Task: estimate the r²SCAN result for TbMnSi (P4/nmm) (remark: 4f moments left out).
Answer: largest atom-resolved magnetic moment 3.60 μ_B, magnetisation μ0M 0.00 T, absolute spin polarisation at the Fermi level 0.00 % and energy of the lowest non-ferromagnetic order relative to the ferromagnetic state -177 meV per magnetic atom
In the lab, it shows an ordered moment of 8.45 μB (for Tb, 2 K, neutron powder diffraction).

Task: estimate the r²SCAN result for CsCl-type LaIn.
Answer: bulk elastic modulus 52 GPa

Q: What does r²SCAN give for NaBiO₃ (sodium metabismuthate) (Pnma)?
A: The bulk elastic modulus is 104 GPa.

Task: estimate the r²SCAN result for YPaO₄ (I4₁/amd).
Answer: formation energy -4.0 eV atom⁻¹

Task: estimate the r²SCAN result for B₁₃C₃N₁₂ (P-6).
Answer: calculated density 2.15 g/cm³, formation energy with respect to competing phases 96 meV/atom and cohesive energy 6.83 eV atom⁻¹

Task: estimate the r²SCAN result for the (11-2) surface plane of NaLa₂SbO₆ (P2₁/c).
Answer: surface energy γ 1.1 J m⁻²

Q: What does RPBE give for the (010) surface plane of Fe₂₃B₆ (Cmmm)?
A: The ΔE_N (RPBE) is -0.03 eV.

Task: estimate the r2SCANh result for ordered CdTe₀.₇₅Se₀.₂₅ (I-42m).
Answer: cell volume per atom 34 Å^3/atom

Q: What does r²SCAN give for Ta₄₈CrSi₁₅ (P1)?
A: The cell volume per atom is 17 Å^3/atom.

Q: What does r²SCAN give for VWSn (P4/nmm)?
A: The calculated density is 10.40 g/cm³, the formation energy with respect to competing phases is 201 meV/atom, the cohesive energy is 5.20 eV atom⁻¹ and the density of states at the Fermi energy is 0.55 per eV per atom.

Q: What does r²SCAN give for the (011) surface of LaYO3 (C2)?
A: The surface energy γ is 0.9 J m⁻².

Task: estimate the r2SCAN+U result for a neutral O vacancy in Ba2CoSbO6 (C2/m) (O-rich).
Answer: formation energy 2.2 eV